crystal & space group & system & theory & remark & result & measured \\
\hline
TaPtTe3 & P21/c & - & r²SCAN+rVV10 & - & ΔE$_{f}$ -0.43 eV atom⁻¹ & - \\
beta-V2O5 & P21/m & - & r²SCAN+U+rVV10, harmonic & - & r2SCAN+U frequency of the lowest zone-center optical mode (imaginary reported as negative) 100 cm⁻¹; r2SCAN+U wavenumber of the highest optical mode at Γ excluding the non-analytical term 1099 cm⁻¹; wavenumber of the softest cell-doubling mode from r²SCAN+U (negative when imaginary) 52 cm⁻¹; r2SCAN+U most negative phonon frequency (0 if no imaginary modes) 0 cm⁻¹; upper limit of the r²SCAN+U phonon spectrum 1123 cm⁻¹; ⟨ω$_{ph}$⟩ (r2SCAN+U) 426 cm⁻¹ & highest zone-centre phonon = 1017 cm⁻¹ (powder, Raman spectroscopy) \\
Zn$_{2}$MnSnO$_{6}$ & Imma & - & r²SCAN+U+rVV10 & - & theoretical bandgap 1.80 eV & - \\
Ti$_{2}$GeO$_{3}$ & Amm2 & - & r²SCAN+U & - & ΔE$_{f}$ -2.57 eV atom⁻¹ & - \\
CaTcSiO$_{5}$ & C2/c & (11$\bar{1}$) face & r2SCAN & - & surface formation energy 1.41 J m⁻² & - \\
Fe3NbO6 & Cc & - & r2SCAN & - & V/N 11.3 Å³ per atom & - \\
Na$_{4}$MoSe$_{5}$ & P$\bar{1}$ & - & r2SCAN & the magnetic order is undecided & highest magnetic moment on any atom 0.18 μ_B; magnetisation μ$_{0M}$ 0.00 T; magnitude of the spin polarization at the Fermi level 78 % & - \\
HoTi$_{2}$Al & Cmmm & - & r2SCAN & 4f levels left out & theoretical bandgap 0.00 eV & - \\
Ag$_{2}$TaXeF$_{11}$ & C2/c & - & r²SCAN+rVV10 & - & K$_{0}$ 23 GPa & - \\
BaTa$_{3}$Zn$_{5}$ & Pmma & - & r2SCAN & the magnetic order is undecided & total magnetic moment per atom 0.01 μB per atom & - \\
YBiCoS$_{5}$ & P$\bar{1}$ & treated as non-magnetic & r²SCAN+rVV10 & - & calculated density 5.16 g/cc; E$_{coh}$ per atom 4.42 eV atom⁻¹; density of states at the Fermi level 0.205 per eV per atom & - \\
Ti$_{3}$TaFe$_{4}$Sb$_{4}$ & P$\bar{4}$3m & - & r2SCAN & - & calculated density 8.08 g/cc; signed distance to the hull of all other phases (positive above) 41 meV atom⁻¹; E$_{coh}$ per atom 4.53 eV atom⁻¹; density of states at the Fermi level 0.56 per eV per atom & - \\
B26P3 & P-1 & - & HSE06 & - & theoretical E$_{g}$^dir 2.25 eV & - \\
LaYTiO$_{5}$ & Pnma & - & r2SCAN & - & V/N 14.4 Å³ per atom & - \\
MnTi$_{3}$N$_{3}$ & P4/nmm & - & r2SCAN & the magnetic order is undecided & highest magnetic moment on any atom 2.63 μ_B; magnetisation μ$_{0M}$ 0.00 T; magnitude of the spin polarization at the Fermi level 0.00 % & - \\
Cu$_{2}$Se$_{3}$ & Pmn2$_{1}$ & - & r²SCAN+rVV10 & - & V/N 19.6 Å³ per atom & - \\
Mn(NH$_{2}$)$_{2}$ & P4$_{2}$/nmc & - & HSE06 & - & theoretical E$_{g}$^dir 3.49 eV & - \\
Tl$_{2}$CdSe$_{2}$ & Ibam & - & HSE06+D3 & - & ΔE$_{f}$ -0.43 eV atom⁻¹ & - \\
KBa$_{2}$Nb$_{2}$MoO$_{9}$ & P$\bar{3}$m1 & - & r²SCAN, by a search for non-collinear orders & - & total magnetic moment allowing for noncollinear order 0.00 μB per formula unit & - \\
HfSi$_{2}$N$_{4}$ & Cmce & - & r2SCAN & - & theoretical bandgap 1.26 eV & - \\
MnAlO2 & R-3m & (01-12) surface & r2SCAN & - & surface formation energy 1.40 J m⁻² & - \\
Ru$_{2}$VO$_{6}$ & P4$_{2}$/mnm & - & r²SCAN+U & the magnetic order is undecided & highest magnetic moment on any atom 0.93 μ_B; magnetisation μ$_{0M}$ 0.13 T; magnitude of the spin polarization at the Fermi level 69 %; E(lowest non-FM order) − E(FM) -97 meV per magnetic atom & - \\
ScAlNb2N4 & P-3m1 & - & r2SCAN & - & total magnetic moment per atom 0.00 μB per atom & - \\
B19 WIr & Pmma & - & a learned potential, quasi-harmonic to first order, on a structure that the potential relaxed and DFT didn't & - & orientationally averaged coefficient of linear thermal expansion α at room temperature from a machine-learned interatomic potential 5.6 ppm/°C; mean α$_{L}$ (ML potential, 300–1000 K) 5.8 ppm/°C; MLIP-predicted mode-averaged Gruneisen parameter at room temperature 2.19; thermal pressure coefficient at room temperature from a machine-learning potential 5.88 MPa/K; lattice thermal expansion coefficient (1/a)(da/dT) at room temperature with an ML potential 7.1 ppm/°C; b-axis CTE at room temperature (ML potential) 4.0 ppm/°C & - \\
Mg4SnO5 & I4/m & - & r²SCAN+rVV10 & - & calculated density 3.75 g/cc; signed distance to the hull of all other phases (positive above) 138 meV atom⁻¹; E$_{coh}$ per atom 5.07 eV atom⁻¹ & - \\
Au$_{2}$Sn$_{3}$ & P6$_{3}$/mmc & treated as non-magnetic & r2SCAN & - & calculated density 9.56 g/cc; E$_{coh}$ per atom 3.42 eV atom⁻¹; density of states at the Fermi level 0.339 per eV per atom & - \\
Rb$_{3}$NbTe$_{4}$ & I$\bar{4}$3m & - & r²SCAN+rVV10 & - & calculated density 4.29 g/cc; signed distance to the hull of all other phases (positive above) 42 meV atom⁻¹; E$_{coh}$ per atom 3.36 eV atom⁻¹ & - \\
Cs$_{9}$MgI$_{11}$ & P6$_{3}$ & - & r2SCAN & - & calculated density 3.53 g/cc; signed distance to the hull of all other phases (positive above) 66 meV atom⁻¹; E$_{coh}$ per atom 2.68 eV atom⁻¹ & - \\
ZrTi3Mn3Fe3Si2 & P3m1 & - & r2SCAN & - & V/N 13.6 Å³ per atom & - \\
PtTiTe3 & R3m & - & r²SCAN+rVV10 & the magnetic order is undecided & total magnetic moment per atom 0.03 μB per atom & - \\
Nb$_{3}$V$_{2}$Ge & Fd$\bar{3}$m & - & r2SCAN & - & total magnetic moment per atom 0.00 μB per atom & - \\
BaSr2Mn4Hg2As4 & I4/mmm & - & r2SCAN & - & ΔE$_{f}$ -0.84 eV atom⁻¹ & - \\